compound & symmetry & system & measured & theory & remark & result \\
\hline
Pd₂AuSn & Pmmm & - & - & r2SCAN-L & doubtful: it includes the strain energy of another functional's geometry & formation energy -0.29 eV per atom \\
Fe2PdMn6 & C2/m & +1.6% biaxial strain in the (001) plane & - & PBEsol+DMFT & not the ground state & highest long-lived on-site d-electron moment in the paramagnetic (PM) phase 1.938 μB; maximum equal-time d-shell moment 2.730 μB; quasiparticle mass enhancement 2.794 \\
Y₅N & R3̄m & - & - & PBEsol & - & near-Fermi-level density of states (DOS, window half-width ≈ 0.2 eV) 1.031 states/eV per atom; Voigt–Reuss–Hill shear modulus 27.82 GPa; VRH-averaged elastic modulus E 71.57 GPa; elastic stiffness c11 115.8 GPa; elastic stiffness c12 40.50 GPa; elastic stiffness c13 19.20 GPa \\
PtTaSe₄ & C2/m & - & - & r2SCAN+rVV10 & - & density 8.380 g cm⁻³; average nearest-neighbor distance 2.551 Å; unit-cell edge length a 13.50 Å; unit cell dimension b 3.642 Å; unit-cell parameter c 6.288 Å; cell angle beta (conventional cell) 117.5 ° \\
CaHgGe & P6₃/mmc & - & - & PBEsol & - & formation energy -0.51 eV per atom \\
In₅Ga₃As₅Sb₃ & R3m & +2.4% biaxial strain in (0001), no Poisson relaxation & - & vdW-DF-cx & - & theoretical energy band gap 0.00 eV \\
lutetia & Cmcm & -3% isotropic strain within the (010) plane & unstrained Lu2O3 (cubic, Ia-3): band gap = 5.8 eV & HSE06 & - & theoretical minimum direct band gap 4.106 eV; median optical transition energy 11.15 eV \\
Hg₃SeTe₂ & I4̄m2 & +3.6% shear deformation between [100] and [001] & - & PBEsol & - & average nearest-neighbor distance 2.746 Å; min. Te–1NN distance 2.799 Å; maximum distance from Te to its first-shell neighbors 2.822 Å \\
Sr2OTe & P4/nmm & - & - & MS2 & - & photon energy at which the absorption coefficient reaches 10 μm⁻¹ 3.372 eV; optical reflectivity at a wavelength of 589 nm 17.27 %; 589 nm refractive index 2.422; k (589 nm) 0.000; 193 nm refractive index 1.853; k (193 nm) 1.699 \\
Al₈Te₃Se & Amm2 & - & - & r2SCAN & doubtful: it relaxed to a cell whose proportions differ from the given one's by over 8%; without LO-TO splitting & top zone-centre optical mode 423 1/cm \\
NbMoGa6 & P4/mmm & - & - & HSE06 & - & S-wave velocity of the polycrystalline material 3.354 km s⁻¹; Debye characteristic temperature from elastic data 444.8 K \\
C₁₂H₃₀I₄N₂ & C2/m & at 1.5 GPa & C12H30I4N2 (C2/m) at ambient pressure: volume = 11.72 Å³/atom (295 K, diffraction) & WC & - & volume per atom 10.1 A^3/atom \\
Mn₂FePtNi₈ & Cm & - & - & HISS & - & total magnetic moment per atom 1.43 μ_B/atom \\
ScBiO₄ & Cmmm & +1% isotropic strain within the (010) plane & - & PBEsol & - & volume per atom 13.1 A^3/atom \\
Ge₂SeTe & Pmn2₁ & -1.2% isotropic strain within the (010) plane & - & r2SCAN+rVV10 & - & strain energy 2.231 meV atom⁻¹; half-trace of the in-plane stress tensor (compression negative) -1.068 GPa \\
InAl₂P₂As & P3m1 & - & - & B3PW91 & - & theoretical minimum direct band gap 2.050 eV \\
cubic potassium niobate & - & +1% axial strain in the [001] direction & unstrained KNbO3 (P4mm): volume = 12.98 Å³/atom (diffraction) & r2SCAN & - & volume per atom 12.9 A^3/atom \\
V3W2 & C2/m & - & - & PET-OMat-S (machine-learned potential) & - & bulk modulus B_0 219 GPa \\
TaW₂S₂Se₄ & P3m1 & - & - & r2SCAN+rVV10 & - & near-Fermi-level density of states (DOS, window half-width ≈ 0.2 eV) 0.437 states/eV per atom \\
zirconium diselenide & P6₃mc & - & - & rVV10 & - & volume per atom 26.4 A^3/atom \\
CoLi₇ & Fm3̄m & - & - & HSE06 & not the ground state & theoretical energy band gap 0.00 eV \\
Be₂Hf & P6/mmm & - & - & r2SCAN & - & frequency of the lowest Γ-point optical mode (negative values denote imaginary frequencies) 376.1 1/cm \\
strontium orthoplumbate & I4/mmm & - & - & r2SCAN & - & conduction-band effective mass 0.41 m_e \\
A15 Ta₃Sn & - & at 4 GPa & Ta3Sn (Pm-3n) at ambient pressure: volume = 18.36 Å³/atom (diffraction) & r2SCAN & - & volume per atom 18.2 A^3/atom \\